| Compound | Space group | System | Theory | Remark | Calculated E$_g$ [eV] | experimental value |
|---|---|---|---|---|---|---|
| BiMgK | #129 | +2.25% shear, axes [100] and [001] | r2SCAN | - | 0.97 | unstrained BiMgK (P4/nmm): band gap 0.02 eV (single crystal, 5.2 K, scanning tunnelling spectroscopy) |
| FeSb$_2$S$_4$ | #62 | P = 3 GPa | B3LYP | doubtful: the step to a band edge, which was taken from another method's bands, may not hold here | 1.58 | - |
| NaCl-type calcium selenide | - | - | GW (G0W0@PBE) | - | 3.77 | band gap 3.85 eV (NaCl type, single crystal, 2 K, indirect, X conduction band to Γ valence band) |
| CdHg2ZnS4 | Cm | - | PBEsol0 | - | 1.87 | - |
| ordered Ga$_{0.5}$Al$_{0.5}$Sb | #160 | - | PBE+D2 | - | 0.32 | - |
| TiAl$_2$PbO$_6$ | #123 | - | PBEsol | - | 0.54 | - |
| Na2GeO3 | Cmc21 | at 20 GPa | GW (G0W0@PBE) | - | 5.40 | - |
| ordered SnS$_{0.6}$Se$_{1.4}$ | #8 | - | HSE06@PBE | - | 1.23 | - |
| Ru2AsS | Pmm2 | at 10 GPa | r2SCAN | - | 0.00 | - |
| ordered Mg$_{0.75}$Cd$_{0.25}$O | #221 | ε$_{biax}$ = -0.5% in the (111) plane | AM05 | - | 1.15 | - |
| rock-salt lithium bromide | #225 | - | r2SCAN+rVV10 | - | 5.91 | optical gap 7.2 eV (lowest absorption peak) |
| NaH$_2$OCl | #63 | P = 4.5 GPa | LDA | - | 5.34 | - |